DFT results

HfMn3N (Pm-3m) | r2SCAN | theoretical band gap: 0.00 eV
GaAl3O6 (P-1) | r2SCAN | theoretical band gap: 4.65 eV [experimental value: GaAl3O6 (alloy, R-3c): band gap = 7.88 eV (film, XPS energy-loss onset)]